Calculated properties

YCu4Al8 (space group I4/mmm, no. 139) / PBE / DOS near E_F (about ±0.4 eV) 0.274 states/eV per atom
thiospinel CuCr2S4 / r2SCAN / DOS near E_F (about ±0.4 eV) 0.344 states/eV per atom / degree of spin polarisation around E_F 68.69 % / largest atomic spin magnetic moment 2.953 μB
Nb5MoC3N3 (space group P3m1, no. 156), (0001) in-plane biaxial strain of +0.75% / r2SCAN / DOS near E_F (about ±0.4 eV) 0.428 states/eV per atom / E(ε) − E(0) 2.434 meV per atom / direction-averaged in-plane stress σ_ip (positive for tension) 4.914 GPa
Ga2NAs (space group P3m1, no. 156) / PBEsol / DOS near E_F (about ±0.4 eV) 0.120 states/eV per atom
MnFe4B2P (space group I4/mcm, no. 140), (100) in-plane biaxial strain of -1.5% / PBEsol / DOS near E_F (about ±0.4 eV) 0.870 states/eV per atom / degree of spin polarisation around E_F -23.42 % / largest atomic spin magnetic moment 1.822 μB / E(ε) − E(0) 4.861 meV per atom / direction-averaged in-plane stress σ_ip (positive for tension) -5.387 GPa
Ru3Co6Ni5 (space group P3m1, no. 156) / PBEsol / DOS near E_F (about ±0.4 eV) 1.287 states/eV per atom / degree of spin polarisation around E_F -27.21 % / largest atomic spin magnetic moment 1.683 μB
La3FeAl2O9 (space group P4/mmm, no. 123), +3% [001] uniaxial strain, lateral dimensions fixed / PBE / DOS near E_F (about ±0.4 eV) 0.162 states/eV per atom / degree of spin polarisation around E_F -47.84 % / stress along the uniaxial loading direction (positive for tension) 4.306 GPa
TaNbN2 (space group P321), +1.5% uniaxial strain along [1-100], other dimensions held / PBE / DOS near E_F (about ±0.4 eV) 0.122 states/eV per atom
Fe3Co4Ni5 (space group Pmm2, no. 25), [001]–[010] shear strain: +1.8% / PBE / DOS near E_F (about ±0.4 eV) 0.826 states/eV per atom / degree of spin polarisation around E_F -50.49 % / largest atomic spin magnetic moment 2.726 μB
Ba2Mn2Sb2O (space group P63/mmc), +2% biaxial strain in the (0001) plane, other dimensions held / AM05 / DOS near E_F (about ±0.4 eV) 0.440 states/eV per atom / degree of spin polarisation around E_F -50.17 % / largest atomic spin magnetic moment 4.244 μB
Sr3Fe2O5Br2 (space group I4/mmm, no. 139), (001) in-plane biaxial strain of +0.5% / PBE+D3(BJ) (remark: not the ground state) / DOS near E_F (about ±0.4 eV) 0.329 states/eV per atom / degree of spin polarisation around E_F -24.70 % / largest atomic spin magnetic moment 3.024 μB / E(ε) − E(0) 0.443 meV per atom / direction-averaged in-plane stress σ_ip (positive for tension) 0.853 GPa; vs experiment: unstrained Sr3Fe2O5Br2 (I4/mmm): ordered moment = 4.07 μB (for Fe, 2 K, neutron powder diffraction)
MoAl2 (space group I41/amd), at 6 GPa / LDA (remark: doubtful: the average over energy may be far from the value at the Fermi level itself, and can even change the other way) / DOS near E_F (about ±0.4 eV) 0.762 states/eV per atom